Simulation summary

| formula | symmetry | case | theory | remark | result | measured |
|---|---|---|---|---|---|---|
| BaC2 | C2/c | - | PBEsol | - | mean electronic relative permittivity 3.755; long-wavelength refractive index (mean over directions) 1.938 | - |
| monoclinic AgNCO | P2_1/m, no. 11 | -3% [100] uniaxial strain | r2SCAN+D3(BJ) | - | volume 14 Å³ per atom | unstrained AgNCO (P21/m): volume 14.89 Å³/atom (diffraction) |
| gamma-InSe | R3m | +2.4% biaxial strain in the (0001) plane | PET-OMat-S+D3(BJ) (machine-learned potential) | - | lowest optical phonon at the zone centre (negative if imaginary) 41.34 cm⁻¹ | - |
| rhombohedral InSc2Te | R3m, no. 160 | - | MACE-MPA-0 (machine-learned potential) | - | lowest optical phonon at the zone centre (negative if imaginary) 71.82 cm⁻¹ | - |
| tetragonal CdCuAgSiTe4 | I-4, no. 82 | +2% isotropic strain within the (110) plane | r2SCAN+SOC | - | volume 30 Å³ per atom | - |
| 3R-WS2 | R3m, no. 160 | - | DD-PBE0 | - | theoretical smallest direct gap 2.287 eV | smallest direct gap 2.06 eV (3R, 77 K, A exciton transition energy, exciton binding not added) |
| CdSnP2 | I-42d | on the lattice of ZnSnP2 | PBEsol | - | theoretical smallest direct gap 0.931 eV | unstrained CdSnP2 (I-42d): band gap 1.17 eV |
| Ti6Al2InN3 | C2/m | - | SevenNet-0 (machine-learned potential) | - | bulk modulus 145 GPa | - |
| rhombohedral AlBN2 | R3m, no. 160 | -0.8% [0001] uniaxial strain | CHGNet 0.3.0 (machine-learned potential) | - | volume 8 Å³ per atom | - |
| monoclinic Ga2SiGeTe2 | Cm, no. 8 | - | r2SCAN+rVV10 | - | highest zone-centre vibration of the computed cell 400.9 cm⁻¹; energy of mixing from GaGeTe and GaSiTe in the R-3m structure 1.567 meV/atom | - |
| tetragonal ordered Hf0.5Zr0.5Au4 | P4/m, no. 83 | - | N12 | without LO-TO splitting | highest zone-center phonon frequency 177 cm⁻¹ | - |
| orthorhombic Zn3Au2CuPd6 | Cmmm, no. 65 | at a pressure of 10 GPa | BLYP | - | theoretical band gap 0.0 eV | - |
| cubic ZnS | - | - | SCAN | - | theoretical band gap 2.7 eV | band gap 3.54 eV (sphalerite, 298 K) |
| monoclinic GaIn3P3Sb | Cm, no. 8 | - | PBEsol | - | volume 26 Å³ per atom | - |
| Al4N3P | Pm | +3% biaxial strain in the (001) plane | PET-OMAD-S (machine-learned potential) | - | volume 13 Å³ per atom | - |
| Ca3AuN | Pm-3m | - | PBEsol | - | formation energy -0.8 eV per atom | - |
| BAl4N2As3 | I-4m2 | - | r2SCAN | - | lowest optical phonon at the zone centre (negative if imaginary) 90.94 cm⁻¹ | - |
| trigonal CrW2Se4Te2 | P3m1, no. 156 | -1.2% [0001] uniaxial strain | rVV10 | not the ground state; doubtful | volume 23 Å³ per atom | - |
| TlAlO2 | P63/mmc | - | LAK | - | density of states within about 0.2 eV of the Fermi level 0.102 states/eV per atom | - |
| trigonal Zn3Hg2Cd3S8 | P3m1, no. 156 | - | HSE06 | - | volume 23 Å³ per atom | - |
| TiNi2P2 | I4/mmm | - | optPBE-vdW | without LO-TO splitting | highest zone-center phonon frequency 504 cm⁻¹ | - |
| W2Ru2CN | Imm2 | - | LDA | - | density of states within about 0.2 eV of the Fermi level 0.643 states/eV per atom | - |
| β-Sn | I4_1/amd, no. 141 | - | PET-MAD-S 1.6 (machine-learned potential) | - | volume 28 Å³ per atom | volume 27.06 Å³/atom (298 K, diffraction) |
| orthorhombic TaAl3O7 | C222_1, no. 20 | - | r2SCAN+rVV10 | doubtful | hole mass (harmonic mean over directions) 1.934 m_e | - |
| D022 Al3V | - | -0.5% isotropic strain within the (110) plane | HSE06 | - | lowest optical phonon at the zone centre (negative if imaginary) 230.7 cm⁻¹ | - |
| tetragonal PtTa2W | P4/mmm, no. 123 | - | PBEsol | - | density of states within about 0.2 eV of the Fermi level 0.792 states/eV per atom; mean Fermi velocity 3.954 10⁵ m/s; shear modulus (Hill average) 86.22 GPa; Young's modulus (Hill average) 233.4 GPa; elastic constant C11 381.4 GPa; elastic constant C12 170.6 GPa | - |
| B2 VRu | Pm-3m | -1% biaxial strain in the (111) plane | SCAN+rVV10 | - | density of states within about 0.2 eV of the Fermi level 1.428 states/eV per atom; mean Fermi velocity 3.319 10⁵ m/s; energy relative to the unstrained cell 2.716 meV/atom; mean in-plane stress, positive in tension -3.228 GPa | - |
| orthorhombic Ni2Al3 | Immm, no. 71 | - | BEEF-vdW | - | volume 13 Å³ per atom | - |
| tetragonal HfSrO3 | - | +3% isotropic strain within the (100) plane | PET-OMat-S (machine-learned potential) | - | volume 14 Å³ per atom | - |
| Li2O | P42/mnm | -1.2% biaxial strain in the (110) plane | r2SCAN+D3(BJ)-ATM | - | volume 9 Å³ per atom | unstrained Li2O (Fm-3m): volume 8.18 Å³/atom (diffraction) |
| triclinic SnCoCl5F | P1, no. 1 | - | HSE06 | - | largest spin moment on one atom 2.696 μB | - |
| cubic Ir3V | Pm-3m, no. 221 | - | r2SCAN+rVV10 | - | volume 14 Å³ per atom | volume 13.83 Å³/atom (diffraction) |